DFT results

Calculations on GaO$_3$Ti (#161) with DFT (PBEsol) yield a calculated density of 5.403 g/cm3, a mean nearest-neighbour (NN) spacing of 1.942 angstrom, a cell parameter a of 5.090 angstrom, a lattice constant c of 13.61 angstrom and an average nearest-neighbor distance around Ga (CN = 6) of 2.038 angstrom. Calculations on ordered Hf$_{0.5}$Ti$_{0.5}$Si$_2$ (#13) with DFT (PBE) yield a formation enthalpy of -0.5 eV/atom. With DFT (PBEsol), we obtain for a neutral selenium-on-chlorine antisite in BaClK$_3$Se$_2$ (#123) (cell size N$_{atoms}$ = 28) an avg. 1NN radial relaxation around the defect (+ outward, − inward) of -0.054 angstrom and a maximum host-atom displacement Δr$_{max}$ of 0.061 angstrom. Calculations on an ultrathin sheet of lanthanum iodide (#148) (1-layer-thick film) with PBE+D4 yield a VBM depth below vacuum of 6.8 eV. With PBE+D3, we obtain for ordered Al$_{0.875}$In$_{0.125}$P$_{0.25}$As$_{0.25}$Sb$_{0.5}$ (#8) an average volume per atom of 26 Å³/atom. With DFT (PBEsol), we obtain for the (010) surface plane of ordered Ta$_{0.5}$Nb$_{0.5}$C (#12) (4.7 Å thick film) a density of states N(E) averaged over approximately E$_F$ ± 0.2 eV of 0.617 states/eV per atom. With PET-OMAD-S (machine-learned potential), we obtain for the (0001) surface plane of beta-germanium nitride (4.6 Å thick film) a surface energy per unit area of 2.2 J/m2. Calculations on a neutral O vacancy in SbFeO3 (R3m) (30-atom cell) with DFT (PBEsol) yield an avg. 1NN radial relaxation around the defect (+ outward, − inward) of 0.317 angstrom and a maximum host-atom displacement Δr$_{max}$ of 0.611 angstrom. Calculations on CoMnSn (#194) with DFT (PBEsol) yield an average volume per atom of 14 Å³/atom. Calculations on LiNbO3-type FeGaO$_3$ (#161) with DFT (PBEsol) (remark: not the ground state) yield a calculated density of 5.778 g/cm3, a mean nearest-neighbour (NN) spacing of 1.933 angstrom, a cell parameter a of 5.046 angstrom, a lattice constant c of 13.57 angstrom, an average nearest-neighbor distance around Fe (CN = 6) of 2.052 angstrom and an average nearest-neighbor distance around Ga (CN = 6) of 2.004 angstrom. As measured, FeGaO3 (phase not stated) has a density of 5.53 g/cm³ (Ga(2-x)Fe(x)O3 with x about 1, orthorhombic). With WC, we obtain for the (010) surface of Ti2N2O (Cmc21) (12.0 Å film) a calculated band gap of 2.1 eV. Calculations on the (11$\bar{2}$0) surface plane of silicon carbide (#187) (10.8 Å thick film) with vdW-DF yield a calculated band gap of 0.8 eV. In the lab, bulk SiC (6-layer polytype, P63mc) shows a band gap of 3.02 eV (an indirect gap, less the exciton's binding energy, at 4.2 K, by photoluminescence). Calculations on a neutral Se vacancy (site 2 of 3) in a sheet of Mo3SSe3Te2 (27-atom cell) with DFT (PBE) (remark: doubtful) yield an electron affinity (EA) of 4.3 eV. Calculations on a neutral nitrogen-on-phosphorus antisite (site 1 of 2) in Al$_6$NP$_5$ (#157) (36-atom cell, μ$_i$ = μ$_i$(pure element)) with MACE-MPA-0 (machine-learned potential) yield a formation energy E$_f$ of -0.7 eV. With SevenNet-0 (machine-learned potential), we obtain for Hf2Ti2NbN5 (Imm2) an average volume per atom of 11 Å³/atom. With RPBE, we obtain for the (010) surface plane of gallium niobate (#65) (13.4 Å thick film) an electron affinity (EA) of 5.1 eV. Calculations on a (100) film of InSb (about 12 Å thick, with As for the outermost Sb) with r2SCAN meta-GGA yield a work function φ of 4.7 eV. With r2SCAN+D3(BJ)-ATM, we obtain for the (100) surface of θ-Al2O3 (C2/m) (11.6 Å film) a surface energy per unit area of 1.0 J/m2. Experimentally, Al2O3 (phase not stated) has a mean surface energy of 0.905 J/m² (face). Calculations on an ultrathin sheet of Ge$_2$S$_5$Sc$_2$ (#164) (1-layer-thick film) with r2SCAN+rVV10 yield a formation enthalpy of -1.3 eV/atom. Calculations on the (001) surface plane of CoNiSi$_2$ (#4) (8.9 Å thick film) with vdW-DF2 (remark: doubtful: it includes the strain energy of another functional's geometry) yield a surface energy per unit area of 0.7 J/m2. With DFT (PBE), we obtain for substitutional silver on the cadmium site in ordered Cd$_{0.5}$Zn$_{0.5}$O (#156) (1/9 substitution) a total magnetic moment per cell of 1.073 Bohr magnetons and a maximum spin magnetic moment on a single atom of 0.289 Bohr magnetons. Calculations on substitutional chlorine on the tellurium site (site 1 of 4) in Pd$_2$Se$_2$Te$_4$Ti (#156) (1/16 substitution) with rev-vdW-DF2 (remark: doubtful: it includes the strain energy of another functional's geometry) yield a substitution energy E$_{sub}$ of -1.0 eV. Calculations on the (010) surface plane of ordered Rb$_{0.5}$K$_{0.5}$CuO$_2$ (#38) (11.7 Å thick film) with DFT (PBEsol) yield an electron affinity (EA) of 3.4 eV. Calculations on the (11$\bar{2}$0) surface plane of AgCu$_2$Sn (#187) (8.1 Å thick film) with rev-vdW-DF2 (remark: doubtful: it includes the strain energy of another functional's geometry) yield a surface energy per unit area of 1.0 J/m2. Calculations on ordered Ga$_{0.5}$In$_{0.5}$Sb (#156) with DFT-LDA yield a cell parameter a of 4.392 angstrom, a lattice constant c of 7.262 angstrom, a calculated density of 5.858 g/cm3, a mean nearest-neighbour (NN) spacing of 2.664 angstrom and a shortest nearest-neighbor distance of 2.626 angstrom. Calculations on MgPb3O4 (I4mm) with rev-vdW-DF2 yield an average volume per atom of 19 Å³/atom. With MACE-MPA-0 (machine-learned potential), we obtain for O$_6$PbSnSrTi (#160) (remark: doubtful: the cell and its end members may not have kept one structure) a mixing energy relative to Pb$_2$TiSnO$_6$ and Sr$_2$TiSnO$_6$ in the R3m structure of -1.149 meV/atom. With r2SCAN meta-GGA, we obtain for the (001) surface plane of chlorargyrite (silver chloride) (14.0 Å thick film) a VBM depth below vacuum of 5.7 eV. In experiments on AgCl (Fm-3m), the ionisation energy is 7.55 eV (UPS). Calculations on the (100) surface plane of CdCu$_2$La$_2$ (#65) (6.5 Å thick film) with DFT (PBE) yield a density of states N(E) averaged over approximately E$_F$ ± 0.2 eV of 1.149 states/eV per atom. Calculations on fcc ruthenium with DFT (PBE) yield a density of states N(E) averaged over approximately E$_F$ ± 0.4 eV of 1.012 states/eV per atom. With DFT (PBEsol), we obtain for ilmenite-type magnesium metastannate a formation enthalpy of -2.2 eV/atom. Calculations on the (10$\bar{1}$0) surface plane of GeMnPd (#189) (4.0 Å thick film) with DFT-LDA yield a work function φ of 4.8 eV.